How well do first-principles methods describe TbOs2Si2 (I4/mmm)?

Lattice constant a: calculated: PBEsol 4.108 Å | lab: 4.134 Å
Volume: calculated: PBE 16.92 Å³/atom; r2SCAN 16.7 Å³/atom; HSE06 16.66 Å³/atom; PBEsol 16.31 Å³/atom; MACE-MPA-0 (machine-learned potential) 17.06 Å³/atom | lab: 16.44 Å³/atom (diffraction); 16.62 Å³/atom (diffraction)
Lattice constant c: calculated: PBEsol 9.667 Å | lab: 9.725 Å; 9.675 Å (diffraction)